| compound | space group | case | functional | result | expt. |
|---|---|---|---|---|---|
| FeB-type thorium monosilicide | - | - | r2SCANh | E_form -0.8 eV per atom | formation enthalpy -126 kJ/mol (298 K) |
| B2 thallium monochloride | - | - | SCAN | G (polycrystalline average) 11.0 GPa; polycrystalline elastic modulus E 29.3 GPa; effective isotropic Poisson ratio 0.330; C11 46.2 GPa; C12 20.0 GPa; C13 20.0 GPa | shear modulus 9.24 GPa (CsCl type, 300 K, Hill average from single-crystal constants, ultrasonic pulse), Young's modulus 24 GPa, Poisson's ratio 0.33 (CsCl type, 300 K, Hill average from single-crystal constants, ultrasonic pulse), C11 40.3 GPa (cubic, single crystal, 298 K), C12 15.3 GPa (single crystal) |
| sillenite-type Bi12GeO20 | - | - | HSE | C33 119 GPa; C44 20.9 GPa; C66 20.9 GPa | C44 25.5 GPa (single crystal, 300 K) |
| terbium diboride | P6/mmm, hexagonal | - | SCAN | E_form -0.6 eV per atom | - |
| wittichenite Cu3BiS3 | - | - | RPBE | ω_max(Γ) with LO-TO splitting 311 cm-1 | - |
| BGSe | Pc, monoclinic | - | SCAN | a 7.676 Å; unit-cell parameter b 6.574 Å; c-axis lattice parameter 14.846 Å; lattice angle β 120.97 degrees | a = 7.625, b = 6.511, c = 14.702 Å (X-ray diffraction, on the paper's own axes) |
| indium monophosphide | - | - | HSE06+D3 | calculated energy gap 1.6 eV | band gap 1.35 eV (sphalerite, at Γ) |
| rocksalt hafnium(III) nitride | Fm-3m, cubic | - | MS2 | C33 646 GPa; C44 117 GPa; C66 117 GPa | C44 150 GPa (rock salt) |
| L12 Rh3Hf | - | - | r2SCAN0 | cell volume per atom 15 Å³/atom | volume 14.96 Å³/atom (diffraction) |
| CsTa3O12Se2 | P-3m1, trigonal | - | SCAN | E_form -2.3 eV per atom | - |
| NiBa3Sb2O9 | P6_3mc, hexagonal | - | PBE+U | E_form -2.3 eV per atom | - |
| fluorite-type strontium dichloride | - | - | PBE+D3 | a 6.958 Å | a = 6.98 Å (C1 (fluorite or antifluorite type)) |
| In2Ag2GeSe6 | Cc, monoclinic | geometry: r2SCAN-rVV10 | TASK | calculated energy gap 1.4 eV | optical gap 1.59 eV (single crystal, 200 K) |
| CuDyGe | P6_3mc, hexagonal | - | HSE | a 4.254 Å; c-axis lattice parameter 7.233 Å | a = 4.231, c = 7.179 Å (polycrystal, 300 K, powder XRD) |
| C15 Mo2Zr | Fd-3m, cubic | - | PET-OMat, Reuss's bound at 300 K, on a structure that the potential relaxed and DFT didn't | incompressibility 182 GPa | bulk modulus 200.4 GPa (C15 Laves, polycrystal, sample with 5% Mo, corrected for porosity, ultrasonic pulse-echo) |
| hcp Y | P63/mmc | - | rev-vdW-DF2 | magnetization M 0.0 Bohr magnetons per atom | - |
| CeRhAs | Pnma | - | B3LYP | cell volume per atom 22 Å³/atom | volume 19.92 Å³/atom (diffraction) |
| Cr5Ge3 | I4/mcm, tetragonal | - | vdW-DF3-opt2 | E_form 0.0 eV per atom | - |
| PbLi2GeS4 | I-42m, tetragonal | - | B3LYP | E_form -1.0 eV per atom | - |
| wolframite-type magnesium wolframate | P2/c, monoclinic | - | SCAN | E_form -2.7 eV per atom | formation enthalpy -1517 kJ/mol (298 K, Kubaschewski's thermochemical tables) |
| rocksalt barium monoselenide | Fm-3m, cubic | - | r2SCANh | E_form -2.4 eV per atom | formation enthalpy -378.7 kJ/mol (powder, 298.15 K, aqueous solution calorimetry) |
| strontium tetraborate | Pmn2_1, orthorhombic | - | PBE0 | calculated minimum direct band gap 10.34 eV | - |
| Nb2Cs3AsSe11 | Cc, monoclinic | - | BEEF-vdW | a 15.757 Å; unit-cell parameter b 14.415 Å; c-axis lattice parameter 10.549 Å; lattice angle β 96.76 degrees | - |
| B19 PdTi | - | - | MS2 | local spin moment on Ti 0.00 Bohr magnetons | - |